crystal	symmetry	system	functional	result	experimental value
yttrium scandium gallium nitride (YScGaN3)	#156	-	DFT-LDA	me* 0.35 m0	-
antifluorite Na2Se	-	(110)-plane biaxial strain: -2%	DFT-LDA	total energy per atom referenced to zero strain 3.467 meV atom⁻¹; average of the two in-plane principal stresses (tension taken as positive) -1.171 GPa	-
magnesium carbide (MgC2)	#139	-	r2SCAN meta-GGA	density 2.197 g/cm3; mean nearest-neighbour distance 1.564 Å; a-axis length 3.603 Å; lattice parameter c 5.626 Å; mean distance between the magnesium site and the 10 closest atoms 2.536 Å	c = 5.03 Å (CaC2 type); MgC2 (tetragonal, ThC2 type): density = 2.07 g/cm³ (X-ray)
CdMg2Bi2 intermetallic	#164	-	r2SCAN meta-GGA	electronic DOS in a window of about ±0.2 eV centered on the Fermi energy 0.186 states/eV per atom	-
rock-salt KBr	-	-	DFT (PBE)	calculated band gap Eg 4.3 eV	band gap = 7.4 eV (rock salt, mostly low-temperature values)
Al3SbAs2	#119	-	DFT (PBEsol)	compression modulus 65 GPa	-
CsCl-type YCu	-	-	r2SCAN meta-GGA	electronic DOS in a window of about ±0.2 eV centered on the Fermi energy 0.554 states/eV per atom; mean Fermi speed 6.268 10⁵ m/s	-
lithium fluoride (LiF)	-	-	GW (G0W0@PBEsol)	calculated minimum vertical band gap 13.56 eV	band gap = 13.6 eV (NaCl structure)
CuAl2	Cmcm	-	DFT-LDA	volume per atom 14 A^3/atom	CuAl2 (I4/mcm): volume = 14.96 Å³/atom (diffraction)
Pt	-	-	DFT-LDA	electronic DOS in a window of about ±0.2 eV centered on the Fermi energy 1.736 states/eV per atom; mean Fermi speed 4.439 10⁵ m/s; isotropically averaged Drude plasma energy 9.101 eV; direction-averaged ρλ 3.376 10⁻¹⁶ Ω m²	plasma energy = 5.1 eV
K3Ba intermetallic	#225	-	PET-OMAD-S (machine-learned potential)	volume per atom 70 A^3/atom	-
NbMo intermetallic	#221	-	DFT (PBE)	E_f -0.1 eV atom⁻¹	-